{"compound": "SiO₂", "space_group": "P6₅22", "system": "+0.75% uniaxial strain along [0001]", "method": "PBEsol", "total energy per atom referenced to zero strain [meV atom⁻¹]": 0.235, "longitudinal stress in uniaxial tension (+) or compression (−) [GPa]": 0.653}
{"compound": "zinc-blende BP", "space_group": "F-43m", "expt.": "shear modulus = 136 GPa, Young's modulus = 362 GPa (polycrystal, nanoindentation), C11 = 354 GPa (single crystal, picosecond interferometry at room temperature), C12 = 100 GPa (293 K), C44 = 160 GPa (293 K), Poisson's ratio = 0.19", "method": "GFN1-xTB (tight binding)", "isotropic shear modulus μ (Hill approximation) [GPa]": 135.0, "Hill Young's modulus E_H [GPa]": 317.3, "single-crystal elastic constant C11 [GPa]": 304.4, "single-crystal elastic constant C12 [GPa]": 91.95, "single-crystal elastic constant C44 [GPa]": 158.4, "Poisson's ratio (Voigt–Reuss–Hill average)": 0.175}
{"compound": "Li2Co3F8", "space_group": "R-3m", "method": "rev-vdW-DF2", "E_form [eV/atom]": -2.12}
{"compound": "HfVSiGe", "space_group": "Pmm2", "method": "PBE", "density of states within about 0.2 eV of the Fermi energy [states/eV per atom]": 0.685}
{"compound": "Al₈C₄S₃O", "space_group": "R3m", "system": "+1% biaxial strain in the (0001) plane", "method": "HSE06@PBE", "calculated E_g^dir [eV]": 1.279}
{"compound": "wurtzite CdS", "space_group": "P6₃mc", "expt.": "bulk modulus = 62.7 GPa (greenockite, single crystal, 298 K, adiabatic)", "method": "PBE+D3", "bulk modulus B_0 [GPa]": 59}
{"compound": "B₂NP", "space_group": "P6̄m2", "method": "LDA", "reciprocal of the direction-averaged inverse hole effective mass [mₑ]": 0.121}
{"compound": "Hf3CN2", "space_group": "P-3m1", "system": "+2% uniaxial strain along [0001]", "method": "optB88-vdW", "calculated E_g [eV]": 0.00}
{"compound": "2H-InCuO₂", "system": "at 3 GPa", "method": "HSE06", "calculated E_g^dir [eV]": 2.593}
{"compound": "NiMo₂", "space_group": "P3̄m1", "method": "PBE", "remark": "doubtful: it includes the strain energy of another functional's geometry", "E_form [eV/atom]": 0.27}
{"compound": "TiMo", "space_group": "Pm-3m", "method": "r2SCAN", "density of states within about 0.2 eV of the Fermi energy [states/eV per atom]": 1.746, "average Fermi velocity [10⁵ m/s]": 4.196}
{"compound": "SnGe₂STe₂", "space_group": "Cm", "system": "-1% uniaxial strain along [010]", "method": "MACE-MPA-0 (machine-learned potential)", "cell volume per atom [A^3/atom]": 27.9}
{"compound": "Ti5Nb5Ge6", "space_group": "Amm2", "method": "PBEsol", "longest Ge bond length in the first coordination shell [Å]": 3.160}
{"compound": "WNbS2Se2", "space_group": "P3m1", "system": "+3% biaxial strain in the (0001) plane", "method": "LDA", "calculated E_g [eV]": 0.00}
{"compound": "Co4HfZrV4", "space_group": "Cmmm", "method": "PBE", "density of states within about 0.2 eV of the Fermi energy [states/eV per atom]": 0.823}
{"compound": "Li₂Cl₃", "space_group": "R3̄c", "method": "LAK", "density of states within about 0.2 eV of the Fermi energy [states/eV per atom]": 0.987}
{"compound": "GeAs₂STe₃", "system": "2D slab, on the lattice of GeSb2STe3", "method": "LDA", "remark": "doubtful", "electron affinity [eV]": 5.36}
{"compound": "ordered YSc₀.₅Ga₀.₅N₂", "space_group": "R3̄m", "method": "PBE", "bulk modulus B_0 [GPa]": 172}
{"compound": "VNiP₂S₆", "space_group": "C2", "method": "rVV10", "E_form [eV/atom]": -0.48}
{"compound": "MgCr₂Te₄", "space_group": "Fd3̄m", "system": "at 5 GPa", "method": "PBE", "cell volume per atom [A^3/atom]": 25.9}
{"compound": "ordered Ba₂Hf₀.₅Zr₀.₅PbO₆", "space_group": "P4/mmm", "method": "PBE", "theoretical density [g/cm3]": 7.582, "⟨d_NN⟩ [Å]": 2.291, "a-axis lattice constant [Å]": 6.050, "c-axis lattice parameter [Å]": 8.528, "⟨d_NN⟩ (Pb site, 5-fold coordination) [Å]": 2.150}
{"compound": "KH2N", "space_group": "I-4", "expt.": "KH2N (P21/m): formation enthalpy = -129 kJ/mol (298 K)", "method": "r2SCAN", "remark": "doubtful: it includes the strain energy of another functional's geometry", "E_form [eV/atom]": -0.40}
{"compound": "Ga2AlP2As", "space_group": "P3m1", "system": "-1% uniaxial strain along [1-100]", "method": "MACE-MPA-0 (machine-learned potential)", "total energy per atom referenced to zero strain [meV atom⁻¹]": 0.731, "longitudinal stress in uniaxial tension (+) or compression (−) [GPa]": -1.070}
{"compound": "Ag₅Ti₂F₁₃", "space_group": "C2/m", "system": "+0.5% biaxial strain in the (001) plane", "method": "PBEsol", "a-axis lattice constant [Å]": 11.29, "lattice parameter b [Å]": 5.762, "c-axis lattice parameter [Å]": 8.314, "theoretical density [g/cm3]": 5.441, "⟨d_NN⟩ [Å]": 2.057, "shortest Ag–neighbor distance in the first coordination shell [Å]": 2.341}
{"compound": "MnCuF₄", "space_group": "Cmmm", "method": "PET-OMat-S (machine-learned potential)", "remark": "without LO-TO splitting", "maximum zone-center phonon frequency (no LO-TO splitting) [cm-1]": 403}
{"compound": "Ba₂Mn₃O₅", "space_group": "C2/m", "method": "PBE+U", "E_form [eV/atom]": -2.32}
{"compound": "Ge₂As₂Te₅", "space_group": "P3̄m1", "system": "+4.5% biaxial strain in the (0001) plane", "method": "HSE06@PBE", "remark": "doubtful: the step to a band edge, which was taken from another method's bands, may not hold here", "calculated E_g^dir [eV]": 0.520}
{"compound": "SiGe", "space_group": "P3m1", "system": "+1.6% biaxial strain in the (0001) plane, other dimensions held", "method": "PBEsol", "calculated E_g^dir [eV]": 0.210}
{"compound": "La₂CuTiO₆", "space_group": "Fm3̄m", "method": "RPBE", "net magnetic moment μ [Bohr magnetons per atom]": 0.00}
{"compound": "Pt₃Au", "space_group": "Pm3̄m", "method": "WC", "lowest optical phonon frequency at Γ (imaginary shown as negative) [cm-1]": 124.5}
{"compound": "AlBAs₂", "space_group": "Pmm2", "method": "PET-OMat-S+D3(BJ) (machine-learned potential)", "remark": "doubtful: it relaxed to a cell whose proportions differ from the given one's by over 8%", "cell volume per atom [A^3/atom]": 20.3}
{"compound": "TaWRu₂", "space_group": "Pmmm", "method": "PBEsol", "lowest optical phonon frequency at Γ (imaginary shown as negative) [cm-1]": 65.14}